First-principles data

When cubic HfAuAgZn (space group F-43m) is calculated with PBEsol, the V/N is 17 Å³/atom. We ran rev-vdW-DF2 on Sc5AgSe8 (space group F-43m) and found that its V/N is 25 Å³/atom. We ran r2SCAN+D4 on AuS2Br (space group C2221) and found that its V/N is 26 Å³/atom. When trigonal Ga3NPSb (space group P3m1) (P = 2 GPa) is calculated with MACE-MPA-0 (machine-learned potential), the V/N is 20 Å³/atom. We ran PBEsol on hexagonal TaRuCo (space group P6_3/mmc) (P = 6 GPa) and found that its V/N is 13 Å³/atom. We ran PET-OMAD-S (machine-learned potential) on orthorhombic Si3CSn2 (space group Imm2) (-1.5% (100) biaxial strain) and found that its V/N is 20 Å³/atom. We ran LDA on tetragonal SrAl2S4 (space group I422) (+1.6% (110) biaxial strain) and found that its V/N is 22 Å³/atom. When Ba3Sr3O2S4 (space group Cm) is calculated with PBEsol, the V/N is 26 Å³/atom. When LaAlF6 (space group Fm-3m) is calculated with PBEsol+SOC, the V/N is 18 Å³/atom. When B1 SrO is calculated with N12, the V/N is 17 Å³/atom. When it is measured, the volume is 17.01 Å³/atom (diffraction). We ran BEEF-vdW on trigonal TiPtTe4 (space group P-3m1) and found that its V/N is 28 Å³/atom. When tetragonal LaW2Si2C (space group P4/mmm) is calculated with PET-OMAD-S (machine-learned potential), the V/N is 16 Å³/atom.